First-principles data

When tetragonal InAl<sub>2</sub>PAs<sub>2</sub> (space group I-4m2, No. 119) (P = 0.5 GPa) is calculated with DFT (r2SCAN), the a-axis length is 4.053 Å, the c-axis lattice parameter is 17.22 Å, the ρ<sub>calc</sub> is 4.104 g/cc, the mean NN distance is 2.454 Å, the minimum first-shell distance around As is 2.448 Å and the longest As–X distance (X = first-shell neighbor) is 2.599 Å.

When cubic Hg<sub>2</sub>Ni<sub>2</sub>OF<sub>6</sub> (space group Fd-3m, No. 227) is calculated with PBE+U, the a-axis length is 10.51 Å. Measurements on Hg2Ni2OF6 (Fd-3m) find a = 10.326 Å (diffraction).